First-principles data

AgAlSe2O8 (C2/m) by MACE-MPA-0 (machine-learned potential) => mean atomic volume 14.6 A^3/atom
zinc tellurite (Pnma) by PBE0 => mean atomic volume 12.3 A^3/atom [experiment: ZnTeO3 (Pbca): volume = 14.46 Å³/atom (diffraction)]
LaPdGaAl2 (Imm2) by r2SCAN+SOC => mean atomic volume 20.3 A^3/atom
SrCa2V2O8 (C2/m) by r2SCAN meta-GGA => mean atomic volume 13.2 A^3/atom
Zr2PtNi2 (P4/mbm) by MACE-MPA-0 (machine-learned potential) => mean atomic volume 16.2 A^3/atom
CrIr3 (P63/mmc) by DFT (PBEsol) => mean atomic volume 13.3 A^3/atom
Gd2Ni8SiGe (Immm) by MACE-MPA-0 (machine-learned potential) => mean atomic volume 14.0 A^3/atom
Au8Al (C2/m) by r2SCAN meta-GGA => mean atomic volume 17.2 A^3/atom
Mg3Hf2TiPd6 (Cmmm) by DFT (PBEsol) => mean atomic volume 16.6 A^3/atom
Na4UO5 (I4/m) by r2SCAN meta-GGA => mean atomic volume 13.0 A^3/atom
LaSc2Rh9 (C2/m) by PET-OMAD-S (machine-learned potential) => mean atomic volume 16.4 A^3/atom
NiAgCu2 (R-3m) by EAM (force field) => mean atomic volume 13.4 A^3/atom
LiMgLa2Rh2Si4 (C222) by DFT (PBEsol) (remark: doubtful: it relaxed to a cell whose proportions differ from the given one's by over 8%) => mean atomic volume 17.9 A^3/atom
Sc2Pd12BiSb (I4/mmm) by r2SCAN meta-GGA => mean atomic volume 16.2 A^3/atom
AgGaP2Se6 (C2) by HSE06+D3 => mean atomic volume 24.2 A^3/atom [experiment: AgGaP2Se6 (P-31c): volume = 23.44 Å³/atom (diffraction)]
β-vanadium(V) oxide by r2SCAN+D3(BJ) => mean atomic volume 11.2 A^3/atom [experiment: V2O5 (Pmmn): volume = 12.80 Å³/atom (292 K, diffraction)]